Calculated properties

| Crystal | Symmetry | System | experiment | Functional | Remark | Result |
|---|---|---|---|---|---|---|
| monoclinic Sn₂W₂S₃Se₅ | No. 6 | - | - | HISS+SOC | - | calculated band gap Eg 0.0 eV |
| rhombohedral Cd₂Zn₃SeTe₄ | No. 160 | - | - | r2SCAN meta-GGA | - | directionally averaged hole effective mass (harmonic mean) 0.302 m₀ |
| tetragonal Fe₇Ga | No. 139 | - | - | MACE-MPA-0 (machine-learned potential) | without LO-TO splitting | maximum zone-center phonon frequency (no LO-TO splitting) 254 1/cm |
| monoclinic RbVBr₆ | No. 12 | - | - | PET-OMat-S (machine-learned potential) | without LO-TO splitting | maximum zone-center phonon frequency (no LO-TO splitting) 239 1/cm |
| CdBe7S5Se3 | P3m1 | +1.5% biaxial strain in the (0001) plane | - | DD-r2SCANH | - | calculated band gap Eg 3.6 eV |
| Sc2TiZn6 | P6/mmm | - | - | HSE06 hybrid DFT | doubtful: it includes the strain energy of another functional's geometry | ΔHf -0.3 eV per atom |
| tetragonal PdNiGe | No. 129 | ε_[110] = +0.5%, uniaxial | unstrained PdNiGe (PbFCl type, P4/nmm): a = 3.595, c = 6.272 Å (X-ray diffraction), density = 9.74 g/cm³ (X-ray density, X-ray diffraction) | r2SCAN meta-GGA | - | lattice parameter along the a axis 3.617 Å; c-axis length 6.203 Å; theoretical density 9.731 g/cc; average nearest-neighbor distance ⟨dNN⟩ 2.391 Å; smallest first-neighbour distance of nickel 2.358 Å; distance from Ni to its farthest first-shell neighbor 2.565 Å |
| rock-salt barium oxide | No. 225 | +1% equibiaxial strain in (110) | - | r2SCAN meta-GGA | - | volume 22 Å³ per atom |
| NbVF6 | I4/mmm | -0.5% uniaxial strain along [110] | - | r2SCAN meta-GGA | - | volume 16 Å³ per atom |
| monoclinic Na₂AcLaSe₄ | No. 10 | in the Na₂AcYSe₄ lattice | - | HSE06 hybrid DFT | - | calculated smallest direct gap 2.932 eV |
| rhombohedral Ba₂AuN | No. 160 | - | - | SCAN | doubtful: it includes the strain energy of another functional's geometry | ΔHf -0.7 eV per atom |
| tetragonal CuAlSnTe₄ | No. 82 | - | - | r2SCAN meta-GGA | without LO-TO splitting | maximum zone-center phonon frequency (no LO-TO splitting) 300 1/cm |
| rhombohedral RbIrS₂ | No. 166 | - | - | RPA@r2SCAN | - | ΔHf -0.9 eV per atom |
| orthorhombic Sc₂Pd₂CuAu | No. 38 | - | - | HSE12s | - | calculated band gap Eg 0.0 eV |
| trigonal Pt₂S₃Te | No. 156 | +1.5% equibiaxial strain in (0001) | - | BEEF-vdW | doubtful: it relaxed to a cell whose proportions differ from the given one's by over 8% | volume 22 Å³ per atom |
| sphalerite (zinc sulphide) | - | applied [110]–[001] shear of +6.75% | unstrained ZnS (zinc blende, F-43m): band gap = 3.7 eV | AK13 | - | calculated smallest direct gap 3.483 eV |
| Hf2GaN | P63/mmc | +1% uniaxial strain along [1-100] | - | DFT (PBEsol) | without LO-TO splitting | maximum zone-center phonon frequency (no LO-TO splitting) 551 1/cm |
| orthorhombic In₂GaBP₃Sb | No. 38 | - | - | r2SCAN meta-GGA | - | volume 22 Å³ per atom |
| monoclinic NbWS₄ | No. 10 | - | - | vdW-DF2 | - | N(E) within ~0.4 eV of EF 0.580 states/eV per atom; highest Gamma-point phonon wavenumber of the calculated cell 356.3 1/cm |
| hexagonal MnCoGe | No. 194 | ε_[11-20] = +3%, uniaxial | MnCoGe (hexagonal Ni2In-type, P63/mmc): a = 4.087, c = 5.316 Å (X-ray diffraction) | r2SCAN meta-GGA | - | c-axis length 5.298 Å; theoretical density 8.014 g/cc; average nearest-neighbor distance ⟨dNN⟩ 2.442 Å; smallest first-neighbour distance of cobalt 2.339 Å; distance from Co to its farthest first-shell neighbor 2.737 Å; mean transverse normal strain -0.845 % |
| tetragonal LaIrAl₆ | No. 123 | - | - | HSE06 hybrid DFT | - | N(E) within ~0.2 eV of EF 0.324 states/eV per atom |
| monoclinic Cu₂ZnSiS₄ (copper zinc silicon sulfide) | No. 7 | +1.2% equibiaxial strain in (100) | - | DFT (PBEsol) | - | strain energy per atom 2.144 meV atom⁻¹; average in-plane stress (σxx + σyy)/2 (tensile > 0) 1.617 GPa |
| hexagonal SrHOBr | No. 186 | - | - | r2SCAN meta-GGA | without LO-TO splitting | maximum zone-center phonon frequency (no LO-TO splitting) 3747 1/cm |
| wurtzite magnesium telluride | No. 186 | +3% equibiaxial strain in (0001) | - | PET-MAD-S 1.6 (machine-learned potential) | - | strain energy per atom 11.40 meV atom⁻¹; average in-plane stress (σxx + σyy)/2 (tensile > 0) 1.755 GPa |
| cubic CoAlSi | No. 216 | - | - | DFT (PBEsol) | without LO-TO splitting | maximum zone-center phonon frequency (no LO-TO splitting) 334 1/cm |
| orthorhombic Sr₂Ta₂O₇ (strontium pyrotantalate) | No. 63 | applied [100]–[001] shear of +2.25% | unstrained Sr2Ta2O7 (Cmcm): band gap = 4.5 eV | HSE06 hybrid DFT | - | calculated smallest direct gap 4.409 eV |
| orthorhombic SnSi₂Ge | No. 44 | - | - | r2SCAN meta-GGA | - | highest Gamma-point phonon wavenumber of the calculated cell 439.9 1/cm; ΔH_mix relative to SnSi₃ (Imm2) and SnGe₃ (Imm2) 9.470 meV atom⁻¹ |
| monoclinic In₄SnO₈ | No. 12 | ε_[001] = -2.4%, uniaxial | - | DFT (PBEsol) | doubtful | average high-frequency dielectric constant 4.594; mean long-wavelength refractive index 2.143 |
| cubic MgTlCl₃ | No. 221 | - | - | DSH | - | calculated band gap Eg 6.4 eV |
| K2TeO4 | I4/mmm | - | K2TeO4 (Pnma): volume = 18.52 Å³/atom (diffraction) | DFT (PBEsol) | - | volume 15 Å³ per atom |
| tetragonal GaAl₂N₃ | No. 129 | pressurized to 10 GPa | GaAl2N3 (alloy, P63mc): band gap = 4.87 eV (film, optical transmittance and reflectance) | DD-r2SCANH | - | calculated smallest direct gap 4.737 eV |
| orthorhombic AsOF | No. 33 | - | - | rVV10 | doubtful: it relaxed to a cell whose proportions differ from the given one's by over 8% | lowest zone-center optical phonon frequency (negative if imaginary) 54.71 1/cm |